First-principles data

crystal	symmetry	system	theory	remark	result	measured
Na2PdTe2	Cmc21	-	HSE06	-	calculated lowest direct bandgap 1.65 eV; density 4.91 g cm⁻³; decomposition energy (negative if stable) -11 meV/atom	-
GeS	R3m	-	PBE	-	average volume per atom 21.1 Å^3/atom	GeS (Pnma): volume = 20.48 Å³/atom (diffraction)
LiCo2AlO4	P-42m	-	r2SCAN+U	-	average volume per atom 10.9 Å^3/atom	-
POI3	C2/m	-	rev-vdW-DF2	-	average volume per atom 34.8 Å^3/atom	-
LaOI	P4/nmm	-	r2SCAN+rVV10	-	enthalpy of formation -3.10 eV per atom	-
Li3Zn2PN4	I-42m	-	r2SCAN	-	calculated electronic band gap 3.02 eV	-
Ag3AuTe2	Pc	-	HSE06	-	calculated lowest direct bandgap 1.06 eV	Ag3AuTe2 (cubic petzite, I4132): band gap = 0.58 eV (powder, 300 K, UV-Vis-NIR diffuse reflectance)
PaTaO5	C2/c	-	r2SCAN+rVV10	-	net spin moment 0.00 μ_B/atom	-
Rb4BaS3	Cmcm	-	r2SCAN+rVV10	-	net spin moment 0.00 μ_B/atom	-
LuF3	R-3	-	r2SCAN+D4	-	average volume per atom 17.4 Å^3/atom	-
RbInBr2	R-3m	-	HSE06	-	calculated lowest direct bandgap 3.52 eV	-
K3V(O2)4	I-42m	-	r2SCAN	-	density 2.89 g cm⁻³; decomposition energy (negative if stable) 159 meV/atom; cohesive energy 3.93 eV per atom	-
CoMnSi2N4	P21	transition: Néel	PBE force theorem, mean field	-	Néel point from molecular-field theory with force-theorem exchange constants 903 K	-
Rb2InCrCl6	P21/c	-	r2SCAN+U	-	calculated electronic band gap 1.36 eV	-
NaAgH2	C2/c	-	r2SCAN	-	net spin moment 0.00 μ_B/atom	-
Fe2GaSi	Fm-3m	-	r2SCAN	the magnetic order is undecided	net spin moment 0.00 μ_B/atom	-